First-principles data

Mo2SeS3, sheet, +0.8% biaxial strain in its plane by HSE06@PBE → calculated energy gap 2.00 eV
ZrS2 (space group P-3m1) by PBE+D3(BJ) → lowest optical phonon frequency at Γ (imaginary shown as negative) 156.9 cm-1, one-third of the trace of the high-frequency dielectric tensor 10.12; vs measured: electronic permittivity 9.23 (in the basal plane, infrared reflectivity)
Al3GaO6 (space group R-3), R-3 order with 50% unlike pairs by DFT (PBEsol) → average volume per atom 8.9 A^3/atom
MgNi2Ga (space group Fm-3m) by r2SCAN meta-GGA → average volume per atom 12.5 A^3/atom
MgCdZn2O4 (space group P3m1), +0.75% biaxial strain in the (0001) plane by r2SCAN meta-GGA → lattice parameter a 3.338 Å, cell parameter along the c axis 21.56 Å, density 5.290 g/cm3, average nearest-neighbour interatomic distance 2.005 Å, minimum first-shell coordination distance d_min of Cd 2.149 Å, distance from Cd to its farthest first-shell neighbor 2.232 Å
high tridymite (SiO2), (0001) in-plane biaxial strain of -1.2% by DFT (PBEsol) → average volume per atom 16.9 A^3/atom; vs measured: unstrained SiO2 (P63/mmc): volume 15.23 Å³/atom (diffraction)
Ag3Au3Sn2 (space group R-3m, #166) by DFT (PBE) → average volume per atom 19.8 A^3/atom
B2 TiZn (space group Pm-3m) by r2SCAN meta-GGA → average volume per atom 15.3 A^3/atom